DFT results

Calculations on ordered CsLiSe0.5Te0.5 in P4mm with AM05 yield an effective mass of electrons of 0.26 m_e.
Calculations on In2TeS4 in C2/m (-1.5% biaxial strain in the (001) plane) with RS-DDH yield a computed smallest valence-to-conduction band gap at the same k-point of 2.156 eV.
With DFT-PBEsol, we obtain for VPd2Cu in P4/mmm a formation energy per atom of -0.20 eV/atom.
Calculations on Hg4Zn3Se2Te5 in R3m (+1.6% biaxial strain in the (11-20) plane) with DFT-PBEsol yield a minimum optical phonon frequency ω_min at the Γ point (imaginary modes negative) of 15.59 cm-1.
Calculations on In9Zr2Hf in Fmmm with SG4 yield an atomic volume of 21.7 Å³/atom.
With DFT-HSE06, we obtain for ordered YSc0.5In0.5N2 in Cmmm (pressure: 2.5 GPa) a computed bandgap of 1.91 eV.
Calculations on Cu2BeGeSeS3 in Cm with r2SCAN+rVV10 yield an atomic volume of 17.7 Å³/atom.
With DFT-PBEsol, we obtain for MnP-type VS (under biaxial strain of +0.5% in the (001) plane) an atomic volume of 13.1 Å³/atom. Measurements on unstrained VS (Pnma) find a volume of 14.11 Å³/atom (diffraction).
Calculations on GaCl2I in P-1 with MACE-MPA-0+D3(BJ) (machine-learned potential) (remark: without LO-TO splitting) yield a highest optical phonon frequency at Γ of 389 cm-1.
With DFT-r2SCAN, we obtain for B20 CrGe in P213 (remark: doubtful) an atomic volume of 13.9 Å³/atom.
Calculations on ordered CdSiP1.5Sb0.5 in C2 with DFT-PBEsol (remark: doubtful) yield an average high-frequency dielectric constant of 12.89 and a long-wavelength refractive index n_∞ averaged over polarisation directions of 3.591.
With B3LYP, we obtain for AuCa2P in Fm-3m a computed smallest valence-to-conduction band gap at the same k-point of 1.201 eV.